DFT results

SSnTe in No. 6, Pm order with 43% unlike pairs by rev-vdW-DF2 => cell volume per atom 27.3 Å^3/atom
Rh7Ti in No. 225, +1% biaxial strain in the (110) plane by r2SCAN => cell volume per atom 14.0 Å^3/atom
Cs2SiZn in No. 63 by PET-MAD-S 1.6 (machine-learned potential) => cell volume per atom 37.8 Å^3/atom
Al2BaO6Pb in No. 148 by HSE06 => cell volume per atom 14.7 Å^3/atom
ITe2 in No. 12 by rev-vdW-DF2 => cell volume per atom 38.0 Å^3/atom; vs experimental value: ITe2 (Pnma): volume = 35.98 Å³/atom (diffraction)
Al3PtTi2 in No. 194, +1% biaxial strain in the (0001) plane by PBEsol => cell volume per atom 15.6 Å^3/atom
Cu7Rh in No. 225 by r2SCAN => cell volume per atom 12.0 Å^3/atom
Mg4SnSiO8 in P3m1 by HSE06 => cell volume per atom 11.3 Å^3/atom
Pb6S2SeTe3 in C2/m, +0.75% biaxial strain in the (001) plane by WC => cell volume per atom 29.9 Å^3/atom
CoFe2Sn in No. 216 by r2SCAN => cell volume per atom 13.4 Å^3/atom
B2GaGeHf4 in No. 187 by HSE06 => cell volume per atom 17.4 Å^3/atom
KMoBr6 in R-3m by r2SCAN => cell volume per atom 32.6 Å^3/atom
Co4MgS8Zn in No. 216, -3% biaxial strain in the (111) plane by PBEsol => cell volume per atom 15.2 Å^3/atom
Mo14NbTi in No. 65 by r2SCAN => cell volume per atom 15.8 Å^3/atom
Cd2SeSnTe2 in No. 71 by PBEsol => cell volume per atom 26.6 Å^3/atom
AlCu2GaSe4 in No. 39, +1.2% biaxial strain in the (001) plane by SG4 => cell volume per atom 21.6 Å^3/atom
Ni2Pt3 in No. 2, no spin by PBEsol => cell volume per atom 13.3 Å^3/atom
Al7As2N2P3 in No. 160 by PET-OMAD-S (machine-learned potential) => cell volume per atom 18.0 Å^3/atom
AlMg2Rh in No. 194 by PET-OMat-S (machine-learned potential) => cell volume per atom 17.8 Å^3/atom
TaTi5 in No. 189 by HSE12s => cell volume per atom 17.4 Å^3/atom
fcc Ar by r2SCAN+D3(BJ) (remark: doubtful: two programs disagree under rVV10) => cell volume per atom 37.1 Å^3/atom
CaO3Pd in No. 194, at 8 GPa by PET-MAD-S 1.6 (machine-learned potential) => cell volume per atom 11.7 Å^3/atom
UPt2P2 in P4/nmm by PBEsol => cell volume per atom 16.8 Å^3/atom
Mg3OSi in No. 221 by r2SCAN => cell volume per atom 14.5 Å^3/atom
delafossite CuLaO2, +3% biaxial strain in the (11-20) plane by HSE06 => cell volume per atom 18.7 Å^3/atom; vs experimental value: unstrained CuLaO2 (R-3m): volume = 18.10 Å³/atom (diffraction)
α-CW by HSE12s => cell volume per atom 10.2 Å^3/atom; vs experimental value: volume = 10.32 Å³/atom (diffraction)
C3Ge3Si8Sn2 in No. 6, at 4.5 GPa by r2SCAN => cell volume per atom 17.2 Å^3/atom
Fe3O5Sr2 in No. 65, no spin by r2SCAN => cell volume per atom 12.8 Å^3/atom
calcite-type FeBO3 in R-3c, +1% uniaxial strain along [0001] by SevenNet-0 (machine-learned potential) => cell volume per atom 9.4 Å^3/atom; vs experimental value: unstrained FeBO3 (R-3c): volume = 8.95 Å³/atom (diffraction)
LaPdPtScZn4 in No. 38 by HSE06 (remark: doubtful: it relaxed to a cell whose proportions differ from the given one's by over 8%) => cell volume per atom 18.9 Å^3/atom
Ni7Ag in Fm-3m by r2SCAN+rVV10 => cell volume per atom 11.2 Å^3/atom
γ′-Co3Ti by r2SCAN (remark: doubtful) => cell volume per atom 11.5 Å^3/atom; vs experimental value: volume = 11.38 Å³/atom (diffraction)